| Compound | Symmetry | Case | Functional | Result | measured |
|---|---|---|---|---|---|
| RbScO2 | P6_3/mmc | - | HSE | average volume per atom 14.6 Å3/atom | volume 14.63 Å³/atom (diffraction) |
| Ti2ZnPb | Cmmm | - | r²SCAN | ΔHf 0.08 eV per atom | - |
| Y2Zn3N4 | P2_1/m | - | r²SCAN | ΔHf -0.88 eV per atom | - |
| ZnBeSnSiN4 | I-4 | (110) face | r²SCAN | γ_surf 2.10 J m-2 | - |
| PbO | Imma | (001) surface | r²SCAN | γ_surf 0.19 J m-2 | - |
| TaAu2 | Cmcm | - | r²SCAN | compression modulus 199 GPa | - |
| NaGeSiN3 | Cc | - | HSE | calculated minimum direct band gap 3.58 eV | - |
| Ag8Hg3RhSn4Te8Se8 | C2 | (110) face | r2SCAN+rVV10 | γ_surf 0.38 J m-2 | - |